First-principles data

ZrIn15As16 [I-42m] by r2SCAN+rVV10 (remark: the magnetic order is undecided) -> net magnetic moment 0.03 μB per atom
Bi8Ge7RuTe20 [Cm] by r2SCAN+rVV10 -> formation energy -0.13 eV per atom
Cs2PtC2 [P-3m1] by HISS -> calculated band gap by HISS 2.14 eV, calculated excess of the least direct gap over the band gap by HISS 0.07 eV
(100)-oriented kesterite Na2ZnSnS4 surface by r2SCAN meta-GGA (remark: on (100), next to S and Zn) -> barrier to splitting adsorbed H2 in r2SCAN 1.23 eV, barrier to splitting gaseous H2 in r2SCAN 1.133 eV, transition-state energy for splitting H2 in r2SCAN 1.13 eV
orthorhombic germanium monosulfide by optB88-vdW -> net magnetic moment 0.00 μB per atom
Li2NiSn3O8 [P4332] by r2SCAN meta-GGA (remark: the magnetic order is undecided) -> largest atomic moment 1.65 μB, magnetisation 0.14 T
ordered AlSb0.25P0.75 [Amm2] by the study of doping limits (r2SCAN+rVV10, against HSE06's band edges) -> n-type doping limit below the conduction-band bottom -0.90 eV, p-type doping limit above the valence-band top -0.78 eV, lower doping limit -0.90 eV
tetragonal yttrium oxyfluoride by PBEsol ΔSCF, scaled to measurement -> estimated energy of Ce³⁺'s lowest 4f-5d absorption 3.52 eV
Nb4ZnGaC2 [P-6m2] by r2SCAN meta-GGA -> volume 14.5 Å³ per atom
wurtzite cadmium telluride [P63mc] by r2SCAN+rVV10 -> flatness of the equilibrium shape 1, mean surface energy of the equilibrium shape 0.40 J/m²
(211)-oriented Hf4GaSi surface [P4/mcc] by RPBE (remark: on (211), with the saddle 2.29 eV below the gas) -> barrier to splitting gaseous N2 in RPBE 0.00 eV
FeVO4 [Cmcm] by r2SCAN+U -> shear modulus 57 GPa, Young's modulus 143 GPa